Compound, Space group, Case, Theory, Remark, Result, observed
PbNi2F6, P-31m, -, DFT (PBEsol), doubtful, electron effective mass 2.89 m_e, -
GeSiCSn, I212121, -1% uniaxial strain along [010], GW (G0W0@r2SCAN), -, calculated band gap 0.81 eV, -
Ruddlesden-Popper TiSr2O4, -, +0.5% isotropic strain within the (001) plane, DFT (PBEsol), -, volume 13.5 Å³/atom, unstrained TiSr2O4 (I4/mmm): volume = 13.58 Å³/atom (diffraction)
Mo2NbS3Se3, "P3m1, trigonal", under uniaxial strain of -1% in the [1-100] direction, HSE06+D3(BJ), -, density of states within about 0.2 eV of the Fermi level 0.208 states/eV per atom, -
IrRuMoO6, "P3m1, trigonal", -1.2% isotropic strain within the (0001) plane, DFT (PBEsol), -, strain normal to the (0001) plane 1.183 %, -
ZrTe5, "Cmcm, orthorhombic", "+1.5% shear, axes [001] and [010]", DFT-LDA, -, calculated band gap 0.00 eV, "unstrained ZrTe5 (orthorhombic Cmcm): band gap = 0.01 eV (single crystal, 2 K, magneto-optical transmission)"
TiN, "Pm-3m, cubic", -, SCAN+rVV10, -, volume 11.5 Å³/atom, TiN (Fm-3m): volume = 9.51 Å³/atom (diffraction)
Ni3V, "P63/mmc, hexagonal", -, WC, -, density of states within about 0.2 eV of the Fermi level 0.876 states/eV per atom, -
wurtzite MgTe, -, under uniaxial strain of -3% in the [11-20] direction, PET-OMat-S+D3(BJ) (machine-learned potential), -, "energy relative to the unstrained cell 3.176 meV/atom; uniaxial stress, positive in tension -1.038 GPa", -
In3Co, "P42/mnm, tetragonal", under uniaxial strain of +0.75% in the [110] direction, DFT (PBEsol), -, calculated band gap 0.00 eV, -
In2AsP, Pmc21, -, PBEsol+D3(BJ), doubtful: the gap is so narrow that the bands may be crossed or inverted, calculated band gap 0.07 eV, -
HgZnPb2Te4, "Cmmm, orthorhombic", -, DFT (r2SCAN), doubtful: the gap is so narrow that the bands may be inverted, hole mass (harmonic mean over directions) 0.150 m_e, -
Al4CuIr3La2, "P-4m2, tetragonal", -, DFT-LDA, -, density of states within about 0.2 eV of the Fermi level 0.739 states/eV per atom, -
Lu4FeCd3, P4/mmm, -, r2SCAN+rVV10, -, calculated band gap 0.00 eV, -
InAl3As4, P2/c, -, DFT (r2SCAN), -, density of states within about 0.4 eV of the Fermi level 0.384 states/eV per atom, -
PtBaTeS6, "P-31m, trigonal", -, PET-OMat-S (machine-learned potential), -, transverse speed of sound in a polycrystal 1.372 km/s; elastic Debye temperature 153.2 K, -
Ni4GeS4Se, "R3m, rhombohedral", -, DFT (r2SCAN), -, density 5.946 g/cm³; mean distance to the nearest neighbour 2.401 Å; lattice constant a 3.444 Å; lattice constant c 41.98 Å; mean distance from the Ni site to its 6 nearest neighbours 2.389 Å, -
Ni6Mn3CrNb2, "C2/m, monoclinic", -, PET-OMat-S (machine-learned potential), -, shear modulus (Hill average) 82.45 GPa; Young's modulus (Hill average) 209.2 GPa; Poisson's ratio (Hill average) 0.269; longitudinal speed of sound in a polycrystal 5.557 km/s; transverse speed of sound in a polycrystal 3.125 km/s; elastic Debye temperature 447.6 K, -
Mn2PbSeTe2, "P3m1, trigonal", -, HLE17, not the ground state, calculated band gap 1.07 eV, -
CoPt3Cu4, C2/m, -, DFT (PBEsol), -, formation energy -0.06 eV/atom, -
WIr2Co, I4/mmm, spins up-down-up-down, DFT-LDA, -, magnetic moment 0.00 μB/atom, -
FeKO6I, "P312, trigonal", at 5 gigapascals, hybrid DFT (HSE06), -, volume 13.4 Å³/atom, -
Al6NiCuRh4, "C2/m, monoclinic", -, MACE-MPA-0 (machine-learned potential), -, bulk modulus 180 GPa, -
CuAg2PTe4, "I-4, tetragonal", -, optB86b-vdW, doubtful: it includes the strain energy of another functional's geometry, formation energy 0.08 eV/atom, -
Co7Mo2Nb4, "R3m, rhombohedral", -, DFT (r2SCAN), -, magnetic moment 0.66 μB/atom, -
ε-Co, "P4132, cubic", -1.5% isotropic strain within the (110) plane, DFT (r2SCAN), -, volume 10.7 Å³/atom, unstrained Co (Fm-3m): volume = 11.17 Å³/atom (diffraction)
LaCu2O4, I41/a, -, vdW-DF-cx+U, -, magnetic moment 0.10 μB/atom, -
AlMnCr, "I4mm, tetragonal", -, DFT (PBEsol), -, elastic Debye temperature 684.6 K, -
Ta8Si, I4/mmm, -, DFT (r2SCAN), -, density 15.54 g/cm³; mean distance to the nearest neighbour 2.795 Å; lattice constant a 9.571 Å; lattice constant c 3.442 Å; mean distance from the Ta site to its 12 nearest neighbours 2.962 Å, -
GaHf4GeSi2, "P-6m2, hexagonal", -, PET-MAD-S 1.6 (machine-learned potential), -, elastic constant C44 97.83 GPa; Poisson's ratio (Hill average) 0.318; longitudinal speed of sound in a polycrystal 4.158 km/s; transverse speed of sound in a polycrystal 2.146 km/s; elastic Debye temperature 265.0 K, -
PbCs3Sb3, "Cm, monoclinic", -, LAK, doubtful: it includes the strain energy of another functional's geometry, formation energy -0.49 eV/atom, -
K2SiAsP, "Ima2, orthorhombic", under uniaxial strain of -0.8% in the [001] direction, hybrid DFT (HSE06), -, "calculated smallest direct gap 2.359 eV; energy relative to the unstrained cell 0.186 meV/atom; uniaxial stress, positive in tension -0.240 GPa", -